Crystal & Space group & Case & observed & Functional & Remark & Result \\
\hline
YLu$_3$O$_6$ & P3m1 & using the La$_3$YO$_6$ cell parameters & - & optB88-vdW & - & calculated lowest direct band-gap energy E$_{dir}$ 3.078 eV \\
ordered In$_{0.5}$Al$_{0.5}$Sb$_{0.25}$As$_{0.75}$ & P$\bar{4}$m2 & -0.75% uniaxial deformation along [001] & - & r2SCAN & - & minimum optical phonon frequency ω$_{min}$ at the Γ point (imaginary modes negative) 39.64 cm-1 \\
Mg2Zn2S3Te & Amm2 & at 1 GPa & - & HSE06 & - & calculated E$_{gap}$ 2.02 eV \\
LiO & C2/m & -1.2% uniaxial deformation along [010] & unstrained LiO (P63/mmc): volume 8.37 Å³/atom (diffraction) & GAM & - & volume 9.3 Å³ per atom \\
Al$_3$GaN$_3$As & Pm & +0.8% uniaxial deformation along [100] & - & PBEsol & without LO-TO splitting & highest-frequency Γ mode without LO–TO splitting 701 cm-1 \\
BaRhSiGe2 & Fmm2 & - & - & LAK & doubtful: it includes the strain energy of another functional's geometry & BaRhGe$_3$–BaRhSi$_3$ mixing energy (I4mm endmembers as reference) 25.15 meV/atom \\
InRh$_2$Cd & Fm$\bar{3}$m & - & - & LDA & - & calculated E$_{gap}$ 0.00 eV \\
Mg2YLu2In & P3m1 & - & - & r2SCAN+D3(BJ)-ATM & - & density of electronic states g(E) within roughly 0.4 eV on either side of the Fermi level 0.691 states/eV per atom; Mg$_2$Y$_3$In–Mg$_2$Lu$_3$In mixing energy (P$\bar{3}$m1 endmembers as reference) -1.398 meV/atom \\
AlGa$_2$P$_2$N & Cm & - & - & HSEsol & - & calculated lowest direct band-gap energy E$_{dir}$ 1.290 eV \\
ilmenite-type TiZnO$_3$ & - & - & band gap 3.1 eV & HSE06 & - & calculated E$_{gap}$ 4.77 eV \\
ordered In$_{0.4}$Al$_{0.6}$As$_{0.6}$Sb$_{0.4}$ & Imm2 & - & - & MS2 & - & calculated E$_{gap}$ 0.71 eV \\
Al$_3$PSb$_2$ & P3m1 & -0.8% uniaxial deformation along [0001] & - & PET-OMAD-S (machine-learned potential) & - & elastic strain energy 0.550 meV/atom; tension-positive uniaxial stress -0.834 GPa \\